When cyclododecasulfur (sulfur) is calculated with PET-OMAD-S+D3(BJ) (machine-learned potential), the cell volume per atom is 22 Å^3/atom. When it is measured, the volume is 26.05 Å³/atom (diffraction). When In3Ga5P7Sb in Pm, monoclinic is calculated with DFT (r2SCAN), the cell volume per atom is 23 Å^3/atom. When Hg5ZnS2Te4 in P3m1 (-1% uniaxial strain along [1-100]) is calculated with PET-OMat-S (machine-learned potential), the cell volume per atom is 32 Å^3/atom. When N in C2/c (at 6 GPa) is calculated with PET-MAD-S 1.6+D3(BJ) (machine-learned potential), the cell volume per atom is 14 Å^3/atom.